CsScMo2O8 (space group P-3m1) / hybrid DFT (HSE06) / computed band gap 5.11 eV
Ag4WO4 (space group I4/mmm), (110) surface plane, 9.9 Å slab / DFT-PBE / computed band gap 0.98 eV
In2GaAlO6 (space group R3) / revPBE / computed band gap 2.07 eV
NbN, (10-10) thin film, approximately 8 Å thick / PW91 / computed band gap 0.00 eV
AuGa2, (111) thin film, approx. thickness 14 Å, Sb instead of the outermost Ga / DFT-PBE / computed band gap 0.00 eV
WAu (space group Pm-3m) / TPSS / computed band gap 0.00 eV
stibnite-type Bi2S3 / hybrid DFT (HSE06) / computed band gap 1.90 eV [expt.: band gap = 1.3 eV (298 K)]
SnGe2SiO8 (space group Pm) / PBE0@PBE / computed band gap 4.48 eV
SrCaPbSnO6 (space group Cm) / GW (G0W0 from PBE) / computed band gap 1.66 eV
beta-InSe (space group P63/mmc) / hybrid DFT (HSE06) / computed band gap 1.08 eV [expt.: band gap = 1.34 eV (12 K, photoluminescence)]
Fe3Co2Al (space group P4/mmm), (110) surface plane, 5.9 Å slab / DFT-PBEsol / computed band gap 0.00 eV
cubic SrF2 (space group Fm-3m) / DFT-PBE / computed band gap 7.03 eV
ordered Hf0.8Zr0.2S2 (space group C2/m) / PBE+D3(BJ) / computed band gap 0.79 eV
B4 ZnO, (10-10) surface plane, 8.4 Å slab / RPBE+D3 / computed band gap 1.09 eV [expt.: bulk ZnO (wurtzite, P63mc): band gap = 3.2 eV]
Ge3STe2 (space group Cm), (010) surface plane, 6.1 Å slab / DFT-PBEsol / computed band gap 0.45 eV
spinel ZnGa2O4 / DFT-PBEsol / computed band gap 2.50 eV